Task: estimate the DFT (PBEsol) result for HfZr₃O₈ (I4̄2m, No. 121).
Answer: volume 11.0 Å³ per atom

Q: What does SevenNet-l3i5 (machine-learned potential) give for TiGa₃O₆ (R3, No. 146)?
A: The formation energy is -2.03 eV per atom.

Q: What does HSE03 give for a GaAlNP(112̄0) slab (P3m1, No. 156) (8.7 Å film)?
A: The electron affinity is 3.95 eV.

Q: What does optB88-vdW give for the (11-20) surface of InGa2As3 (P3m1) (6.2 Å film)?
A: The ionization energy is 5.05 eV.

Q: What does PET-OMat-S+D3(BJ) (machine-learned potential) give for InSbSTe₂ (R3m, No. 160)?
A: The formation energy is -0.23 eV per atom.

Task: estimate the DFT-LDA result for CsCl-type iron rhodium.
Answer: calculated band gap 0.00 eV

Q: What does HSE06 hybrid DFT give for a (001)-oriented film of ScN (scandium(III) nitride) (about 11 Å thick, with In for the outermost Sc)?
A: The calculated band gap is 1.10 eV.

Task: estimate the MACE-MPA-0 (machine-learned potential) result for a neutral N vacancy (next to 1 Mo and 3 Ta) in TaWMo2N4 (P3m1) (32-atom cell, from the pure elements).
Answer: formation energy 1.89 eV

Q: What does PET-OMat-S (machine-learned potential) give for Pb₅S₄Te (C2/m, No. 12)?
A: The volume is 28.7 Å³ per atom.

Q: What does DFT (PBEsol) give for a neutral vacant silicon site (site 4 of 5) in SiGe (P1, No. 1) (30-atom cell)?
A: The mean outward shift of the defect site's first shell of neighbours is -0.556 Å and the largest shift of a host atom is 1.859 Å.

Q: What does PET-OMat-S+D3(BJ) (machine-learned potential) give for a 2D slab of AlGa₃Te₄?
A: The formation energy is -0.16 eV per atom.

Task: estimate the DFT (PBE) result for a (101̄0)-oriented surface of NaInO₂ (sodium indate) (R3̄m, No. 166) (3.8 Å film).
Answer: work function 5.08 eV

Q: What does DFT (PBE) give for a (111)-oriented surface of cuprite (dicopper oxide) (7.5 Å film)?
A: The mean distance to the nearest neighbour is 1.858 Å, the distance between the film's outermost nuclei is 6.275 Å and the shortest distance between two atoms is 1.838 Å.

Task: estimate the vdW-DF-cx result for the (11-20) surface of CuInO2 (R3m) (5.2 Å film).
Answer: surface energy 1.04 J/m²

Task: estimate the DFT (PBEsol) result for a Ga₂NP(112̄0) slab (R3m, No. 160) (7.1 Å film) (remark: doubtful: it includes the strain energy of another functional's geometry).
Answer: surface energy 0.61 J/m²

Task: estimate the vdW-DF-cx result for a CoPtNi(001) slab (P2/m, No. 10) (19.2 Å film) (remark: doubtful: it includes the strain energy of another functional's geometry).
Answer: surface energy 2.16 J/m²

Q: What does rev-vdW-DF2 give for a 2D slab of MoSeTe (P3̄m1, No. 164) (2 layers)?
A: The calculated band gap is 1.07 eV.

As measured, bulk Ga2O3 (β, monoclinic, C2/m) has a smallest direct gap of 4.76 eV.
Q: What does HSE06@PBE give for a monoclinic gallia(100) slab (11.8 Å film)?
A: The calculated smallest direct gap is 4.194 eV.

Q: What does optB88-vdW give for a 2D slab of α-Pb₃SO₆ (1 layer)?
A: The calculated smallest direct gap is 2.849 eV.

Q: What does DFT (PBEsol) give for a substitutional carbon impurity at the nitrogen site (site 4 of 4) in In₃Al₂GaN₆ (Cm, No. 8) (1 in 24)?
A: The substitution energy is 3.76 eV.

Task: estimate the DFT (PBEsol) result for a Sc₂CuGeN₄(112̄0) slab (P6̄m2, No. 187) (6.8 Å film).
Answer: mean distance to the nearest neighbour 1.903 Å, distance between the film's outermost nuclei 5.933 Å and shortest distance between two atoms 1.795 Å

As measured, Si3N4 (P63/m) has a formation enthalpy of -828 kJ/mol (powder, 298.15 K, fluorine combustion calorimetry).
Q: What does MACE-MPA-0 (machine-learned potential) give for β-trisilicon tetranitride?
A: The formation energy is -1.17 eV per atom.

Task: estimate the DFT (PBEsol) result for a substitutional arsenic impurity at the oxygen site (site 1 of 5) in WReO₆ (Pmma, No. 51) (4.17% As).
Answer: lattice constant a 5.480 Å, lattice constant b 3.747 Å, lattice constant c 10.69 Å, mean distance from the doped site to its 2 nearest neighbours 2.091 Å and change in volume per atom 1.997 %

Measurements on the (110) surface of GaSb (F-43m) find an ionisation energy of 4.79 eV (single crystal, (110) face, 1x1 surface).
Q: What does DFT (PBE) give for a gallium(III) antimonide-I(110) slab (8.8 Å film)?
A: The ionization energy is 4.55 eV.